DFT results

compound	space group	case	measured	functional	remark	cell volume per atom [Å3/atom]
BaScO6I	P312	-	-	SevenNet-0 (machine-learned potential)	-	16
scheelite-type CaMoO4	I41/a	-	volume 12.99 Å³/atom (298 K, diffraction)	r2SCAN	-	13
GeBi2Te4	No. 166	-3.6% [11-20] uniaxial strain	unstrained GeBi2Te4 (R-3m): volume 29.61 Å³/atom (diffraction)	rVV10	-	33
VMo2Nb3C2N4	No. 8	-	-	PBEsol	-	10
Mg2CsI5	No. 5	-	-	HSE12+SOC	-	48
PbCo2V	No. 225	-	-	PET-OMat-S (machine-learned potential)	-	14
InCo2U	No. 225	-	-	LDA	-	15
FeB-type manganese monoboride	-	-0.75% [010] uniaxial strain	unstrained MnB (Pnma): volume 8.58 Å³/atom (diffraction)	PET-OMat-S (machine-learned potential)	-	8
C6H4Br2O2S	No. 7	+2% biaxial strain parallel to (001)	-	PET-MAD-S 1.6+D3(BJ) (machine-learned potential)	-	14
Mn4Pt3	No. 146	at a pressure of 5 GPa	-	HSE12s	not the ground state; doubtful	16
Y5ScSb6	C2/m	+0.75% biaxial strain in the (001) plane	-	r2SCAN	-	29
RhCu5	P2/m	-	-	MACE-MPA-0 (machine-learned potential)	-	13
AuLi4Mn	No. 65	-	-	PBEsol	not the ground state	15
L12 TiPt3	Pm-3m	-	volume 14.80 Å³/atom (diffraction)	PET-OMAD-S (machine-learned potential)	-	15
PbP	P-3m1	-	-	r2SCAN+D3(BJ)	-	24
Na2FeC5N6H4O3	Pnnm	-	volume 13.42 Å³/atom (11 K, diffraction)	PET-MAD-S 1.6 (machine-learned potential)	-	13